First-principles data

Compound & Space group & experiment & Functional & Remark & Highest zone-center phonon frequency [cm⁻¹] \\
\hline
rhombohedral Sc$_{3}$CrO$_{6}$ & R$\bar{3}$ & - & HSE06 & without LO-TO splitting & 709 \\
rock salt rubidium fluoride & Fm$\bar{3}$m & highest zone-centre phonon 156 cm⁻¹ (far-infrared reflection) & revTPSS & without LO-TO splitting & 135 \\
rock salt muriate of potash & - & highest zone-centre phonon 145.4 cm⁻¹ & PET-MAD, harmonic, on a structure that the potential relaxed and DFT didn't & without LO-TO splitting & 147 \\
vanadium aluminium carbide MAX phase & P6$_{3}$/mmc & - & OFR2 & without LO-TO splitting & 699 \\
hexagonal Ti$_{2}$InC & P6$_{3}$/mmc & - & LAK & without LO-TO splitting & 632 \\
RuO2 & P42/mnm & highest zone-centre phonon 716 cm⁻¹ (rutile, single crystal, B2g, highest of Raman-active modes only, Raman scattering) & AM05 & without LO-TO splitting & 709 \\
stannite copper zinc tin selenide & - & Cu2ZnSnSe4 (I-4): highest zone-centre phonon 236 cm⁻¹ (powder, Raman) & OFR2 & without LO-TO splitting & 227 \\
corundum-type Mg$_{4}$Ta$_{2}$O$_{9}$ & - & highest zone-centre phonon 823 cm⁻¹ (powder, 84 K, Raman scattering) & B3LYP & without LO-TO splitting & 816 \\
monoclinic copper monoxide & C2/c & highest zone-centre phonon 625 cm⁻¹ (monoclinic (tenorite), powder, 300 K, Raman spectroscopy) & optB88-vdW & without LO-TO splitting & 521 \\
orthorhombic Cs$_{2}$SO$_{4}$ (cesium sulphate) & Pnma & - & optB86b-vdW & without LO-TO splitting & 1085 \\
LiF & Fm-3m & highest zone-centre phonon 305.2 cm⁻¹ & PBE & without LO-TO splitting & 266 \\
scheelite-type calcium molybdenum oxide & - & highest zone-centre phonon 877 cm⁻¹ (Raman spectroscopy) & PBEsol & without LO-TO splitting & 879 \\